{"compound": "ScTaGeO", "space_group": "P-6m2", "method": "TPSS", "calculated energy band gap [eV]": 0.00}
{"compound": "H2SiMoO6", "space_group": "R-3", "method": "GW (G0W0@PBE)", "calculated energy band gap [eV]": 2.24}
{"compound": "yttrium copper sulfide YCu3S3", "space_group": "R-3", "method": "HSE06", "calculated energy band gap [eV]": 2.18, "lab value": "YCu3S3 (trigonal, P-3): band gap = 1.78 eV (conductivity)"}
{"compound": "CsLiTaNbO6", "space_group": "R3m", "method": "PBE", "calculated energy band gap [eV]": 2.57}
{"compound": "sodium copper antimonide NaCu4Sb2", "space_group": "R-3m", "method": "r2SCAN", "calculated energy band gap [eV]": 0.00}
{"compound": "Sr2TiZrO6", "space_group": "P4/mmm", "system": "on the lattice of Sr2HfZrO6", "method": "r2SCAN", "calculated energy band gap [eV]": 2.01}
{"compound": "GaSc5N6", "space_group": "Amm2", "system": "-1.5% biaxial strain in the (001) plane, other dimensions held", "method": "PBEsol", "calculated energy band gap [eV]": 0.61}
{"compound": "intermetallic AlPt", "space_group": "P2_13", "system": "at the lattice parameters of MgPt", "method": "PBEsol", "calculated energy band gap [eV]": 0.00, "lab value": "unstrained AlPt (cubic chiral B20 (FeSi type), P213): band gap = 0 eV (metallic, no gap)"}
{"compound": "Cd2Zn3Se4Te", "space_group": "Imm2", "method": "HSEsol", "calculated energy band gap [eV]": 1.27}
{"compound": "Ge2SiN4", "space_group": "I-42d", "system": "+2% equibiaxial strain in (001)", "method": "r2SCAN", "calculated energy band gap [eV]": 2.83}
{"compound": "zirconium tin selenide ZrSn3Se8", "space_group": "P-3m1", "system": "(0001) biaxial strain, ε∥ = +1.5%, ε⊥ = 0", "method": "r2SCAN", "calculated energy band gap [eV]": 0.57}
{"compound": "vanadium tin selenide VSnSe4", "space_group": "P3m1", "method": "r2SCAN+rVV10", "calculated energy band gap [eV]": 0.00}
{"compound": "InGa5P3As3", "space_group": "Cm", "system": "(001) biaxial strain, ε∥ = -2.25%, ε⊥ = 0", "method": "HSE06@PBE", "calculated energy band gap [eV]": 1.60}
{"compound": "GeSi13", "space_group": "Cm", "method": "GFN1-xTB (tight binding)", "calculated energy band gap [eV]": 0.38}
{"compound": "hafnium zirconium oxide HfZr2O6", "space_group": "C2", "method": "revPBE", "calculated energy band gap [eV]": 4.78}
{"compound": "Pb4Te3Se", "space_group": "Pm-3m", "system": "-1% uniaxial strain along [110]", "method": "PBEsol", "calculated energy band gap [eV]": 0.00}